We ran HSE06 on PdNiSi (space group P4/nmm) and found that its volume is 12.5 Å³/atom. We ran PBEsol on WC-type MoN and found that its volume is 9.9 Å³/atom. In the lab, MoN (P63mc) shows a volume of 10.01 Å³/atom (diffraction). When CaCdO2 (space group P4/mmm) (3 + 3 superlattice) is calculated with SevenNet-0 (machine-learned potential), the volume is 13.9 Å³/atom. We ran r2SCAN on Sr$_{2}$Zn$_{2}$In$_{4}$SnPb (space group P4mm) (superlattice period 2 + 2) and found that its volume is 27.1 Å³/atom.